r2SCAN meta-GGA gives cubic Sm₃SnN in Pm-3m, cubic a rigidity modulus of 59 GPa and an elastic modulus of 145 GPa.
derived from HSE06, and from the study of doping limits (r²SCAN, against HSE06's band edges) predicts that wurtzite-stannite Cu₂MgSiS₄ has a separation of the n-type and p-type Fermi-level pinning energies of 0.94 eV.
r2SCAN meta-GGA predicts that Zn2Al3CrO8 in R-3m has a mean atomic volume of 9.6 Å3/atom.
r2SCAN meta-GGA gives rhombohedral Mg₁₆B₁₄₄PN₁₅ in R3m, rhombohedral a ρ_calc of 2.59 g/cc, an energy relative to competing phases of 11 meV/atom and a cohesion energy of 6.06 eV atom⁻¹.
r²SCAN+rVV10 predicts that Si4TeSe3 in Pmn21 has a ρ_calc of 4.45 g/cc, an energy relative to competing phases of 459 meV/atom and a cohesion energy of 3.57 eV atom⁻¹.
r²SCAN+rVV10 predicts that the (311) surface of Ga8SbAs7 in F-43m has a surface energy of 0.94 J m⁻².
r2SCAN meta-GGA gives orthorhombic La₂In₃Sn₃ in Pmmm, orthorhombic an E_form of -0.60 eV atom⁻¹.
r2SCAN meta-GGA predicts that rhombohedral HgNiO₂ in R-3m, rhombohedral has a computed smallest direct gap of 0.82 eV.
HSEsol gives Mg8Be7SnTe16 in P1 (no spin) a mean atomic volume of 27.9 Å3/atom.
r2SCAN meta-GGA predicts that a (113) slab of tetragonal Ta₂ZnGa₂Al₃ in P-4m2, tetragonal has an electron work function of 4.20 eV.
r2SCAN meta-GGA gives the (110) surface of CuHg2AlS4 in I-4 a surface energy of 0.54 J m⁻².
HSE06 hybrid DFT gives orthorhombic KSmF₄ in Pnma, orthorhombic (remark: 4f levels left out) a computed E_g of 9.54 eV.
r2SCAN meta-GGA predicts that orthorhombic CeIrCu in Imma, orthorhombic has a magnetic moment of 0.28 μ_B/atom.
r²SCAN+rVV10 predicts that the (110) surface of La16OsPd15Sb32 in I-42m has a surface energy of 1.05 J m⁻².
r²SCAN+rVV10 predicts that a neutral Br vacancy (V_Br) in cubic Pr₃AsBr₃ in I4₁32, cubic (remark: 4f moments left out) has a net magnetic moment of the vacancy supercell relative to the pristine supercell of 0.00 μB.
DFT (PBEsol) gives hexagonal Ti₂Ge in P-62m, hexagonal a mean atomic volume of 15.9 Å3/atom.
HSE06 hybrid DFT predicts that NaErP2S6 in P-1 (remark: 4f levels left out) has a computed E_g of 3.57 eV.
r2SCAN meta-GGA gives tetragonal Ti₆Ga₂N in P4/mmm, tetragonal a maximum atomic magnetic moment μ_max of 0.67 μB, a saturation magnetic polarisation J_s of 0.00 T, an absolute value of the spin polarization at E_F of 0.00 % and a lowest energy among non-FM spin configurations, referenced to FM of -12 meV per magnetic atom.
r²SCAN+U ΔSCF, scaled to measurement gives cubic CsSrH₃ in Pm-3m, cubic an estimated E_abs (Ce³⁺, lowest 4f→5d) of 2.41 eV.
HSE06 hybrid DFT gives cubic K₃SbS₃ in P2₁3, cubic a computed E_g of 3.55 eV.
r2SCAN meta-GGA gives rhombohedral Cr₇Tc in R-3m, rhombohedral a magnetic moment of 0.00 μ_B/atom.
r2SCAN meta-GGA gives tetragonal Pd₆InBi in P4/mmm, tetragonal a mean atomic volume of 16.6 Å3/atom.
r²SCAN+rVV10 gives a (11-20) slab of hexagonal Cs₆K₇ in P6₃/mmc, hexagonal a surface energy of 0.13 J m⁻².
HSE06, as a correction to r²SCAN+U+rVV10 gives a (0001) slab of trigonal Mg₂Ni₂Ta₂O₉ in P-3c1, trigonal a HSE06-calculated ionization energy (IE) of 6.41 eV and an EA (HSE06, most stable surface) of 1.33 eV.
HSE06 hybrid DFT gives CdVO3Cl in Pnma a magnetic moment of 0.00 μ_B/atom.
r²SCAN+rVV10 gives cubic ZrW₂O₈ in P2₁3, cubic a mean atomic volume of 17.6 Å3/atom. When it is measured, the volume is 17.44 Å³/atom (diffraction).
r2SCAN meta-GGA predicts that a (1-21) slab of triclinic Tm₁₃In₂ in P-1, triclinic has an electron work function of 3.58 eV.
r2SCAN meta-GGA predicts that tetragonal Tl₂MgSiTe₄ in I-42m, tetragonal has a bulk modulus B of 24 GPa.
QSGW gives baddeleyite (ZrO₂) a minimum direct band gap (QSGW) of 6.71 eV. When it is measured, the smallest direct gap is 5.3 eV (monoclinic, electron energy loss spectroscopy).
r2SCAN meta-GGA gives a (110) slab of Heusler Rh₂CuSn an energy of carbon adsorption with the regularized-restored SCAN (r²SCAN) functional of 1.734 eV, a r²SCAN adsorption energy of CH₃ of 0.62 eV and an E_ads(C) − E_ads(CH₃) (r²SCAN) of 1.11 eV.
r²SCAN+D4 predicts that rhombohedral Sb₁₀Se₃ in R-3m, rhombohedral has a magnetic moment of 0.00 μ_B/atom.
r²SCAN+rVV10 gives P in an interstitial position (Pᵢ) in wurtzite MgTe an interstitial phosphorus binding energy of -2.49 eV, an effective volume of one added phosphorus atom of 16.8 Å3 and a difference in total cell magnetic moment (with minus without one interstitial P atom) of 1 μB.